DFT results

We ran DFT (r2SCAN) on Ta4Re3 (#139) and found that its E_f is -0.5 eV/atom. When CuS2C2O6F6 (#2) (uniaxial [010] strain of -1.5%, laterally clamped) is calculated with LDA+U, the net magnetization is 0.1 Bohr magnetons per atom. When SnGe5S3Te3 (#8) is calculated with DFT (PBEsol), the E_f is -0.2 eV/atom. We ran mTASK on Na2AlNiO4 (#10) (remark: not the ground state) and found that its largest local magnetic moment (spin contribution) is 0.991 Bohr magnetons. We ran DFT (PBEsol) on TiNb2NiSi4 (#6) and found that its V/N is 14 Å3/atom. We ran DFT (PBEsol) on Na3Cu3Sb2Se2S6 (#1) and found that its CBM effective mass is 0.16 mₑ. When Y2MnS4 (#36) (ferromagnetic) is calculated with TM, the N(E) within ~0.4 eV of EF is 0.156 states/eV per atom, the DOS spin polarization near EF is 85.10 % and the largest local magnetic moment (spin contribution) is 4.288 Bohr magnetons. When C8H18N2Te4 (#12) is calculated with r²SCAN+D3(BJ), the V/N is 14 Å3/atom. We ran PET-OMat-S (machine-learned potential) on K2InH5 (#123) and found that its elastic constant C44 is 6.96 GPa, its VRH Poisson's ratio is 0.265, its isotropic aggregate VP is 3.413 km/s, its aggregate shear-wave velocity VS is 1.929 km/s and its elastic Debye temperature θD is 242.5 K. When Ba2IrPtO6 (#225) is calculated with vdW-DF, the V/N is 14 Å3/atom. We ran AM05 on SrMgAg5 (#119) (+1% equibiaxial strain in (001), other strain components zero) and found that its N(E) within ~0.2 eV of EF is 0.389 states/eV per atom. When SnSi2 (#156) is calculated with PET-MAD-S 1.6 (machine-learned potential), the E_f is 0.1 eV/atom. When Be2Cd3Se2Te3 (#160) is calculated with DFT (r2SCAN), the a is 4.242 Å, the cell length c is 53.27 Å, the mass density is 5.378 g/cc and the mean nearest-neighbour distance is 2.538 Å. When La2RhPdB2N2 (C222) is calculated with PET-OMat-S (machine-learned potential), the incompressibility is 148 GPa. We ran TPSS on KLaHf2O6 (#38) and found that its V/N is 14 Å3/atom. We ran SG4 on TlHBr2 (#140) and found that its elastic constant C33 is 16.23 GPa, its elastic constant C44 is 6.24 GPa, its VRH Poisson's ratio is 0.313, its isotropic aggregate VP is 2.108 km/s, its aggregate shear-wave velocity VS is 1.100 km/s and its elastic Debye temperature θD is 122.0 K. When RbSc2TlSe4 (#187) is calculated with DFT (PBEsol), the E_f is -1.4 eV/atom. When Ni2In-type CaH2 (input structure: Cmcm, No. 63) is calculated with DFT (PBEsol), the median optical excitation energy is 5.024 eV and the ΔE (vs. P63/mmc phase) is 0.00 meV per atom. When YSiTe3 (#162) is calculated with DFT (PBEsol), the theoretical lowest direct bandgap is 0.974 eV. We ran PET-OMat-S (machine-learned potential) on HgBe4SSe4 (R3m) and found that its E_f is -0.6 eV/atom. We ran DFT (r2SCAN) on Ga6AlBN4As4 (#1) (+3% (001) biaxial strain) and found that its longest center-to-vertex distance in the Al coordination polyhedron is 1.870 Å and its out-of-plane strain ε⊥ for the (001) orientation is -1.751 %. We ran hybrid DFT (HSE06) on ordered InP0.2As0.8 (#166) (remark: doubtful) and found that its N(E) within ~0.2 eV of EF is 0.381 states/eV per atom. We ran DFT (PBEsol) on Mn2RuGa (#123) (remark: not the ground state) and found that its mass density is 9.284 g/cc, its mean nearest-neighbour distance is 2.561 Å, its a is 3.622 Å, its cell length c is 3.826 Å and its ⟨d⟩ from the Ru site to its 12 NNs is 2.610 Å. When Y2Zr2S7 (#227) is calculated with CAM-B3LYP, the theoretical lowest direct bandgap is 4.451 eV. When ordered Si0.5Ge0.3Sn0.2 (#8) (+0.75% [001] uniaxial strain) is calculated with DFT (PBEsol) (remark: doubtful: the gap is so narrow that the bands may be crossed or inverted), the theoretical bandgap is 0.0 eV. When UPd5Al2 (#139) (+2.25% (110) biaxial strain) is calculated with MACE-MPA-0 (machine-learned potential), the V/N is 16 Å3/atom. We ran HISS on Li4PtO4 (#87) (remark: doubtful: it relaxed to a cell whose proportions differ from the given one's by over 8%) and found that its incompressibility is 73 GPa. We ran hybrid DFT (HSE06) on CrAl3 (#139) (+2% [001] uniaxial strain) (remark: not the ground state) and found that its theoretical bandgap is 0.0 eV. When Co3Pd5 (#123) (+3% equibiaxial strain in (001), other strain components zero) is calculated with DFT-LDA, the N(E) within ~0.2 eV of EF is 1.161 states/eV per atom, the DOS spin polarization near EF is -73.35 %, the largest local magnetic moment (spin contribution) is 1.995 Bohr magnetons, the MAE per atom (> 0 for easy axis) is -0.089 meV per atom, the magnetocrystalline anisotropy energy density (positive for an easy axis) is -1.047 MJ/m³ and the mL (most magnetic element) is 0.105 Bohr magnetons. We ran DFT (r2SCAN) on Zr2MnCu (#123) (ordering with P4/mmm symmetry, 33% of pairs unlike) and found that its N(E) within ~0.4 eV of EF is 0.800 states/eV per atom. When oP10-FeB4 (+1.5% (001) biaxial strain) is calculated with DFT (PBEsol), the theoretical bandgap is 0.0 eV. Experiment gives unstrained FeB4 (Pnnm) a band gap of 0 eV (a metal, no gap). When K2H4SnS2O10 (#2) is calculated with DFT (PBEsol), the hole effective mass (harmonic mean over directions) is 1.319 mₑ.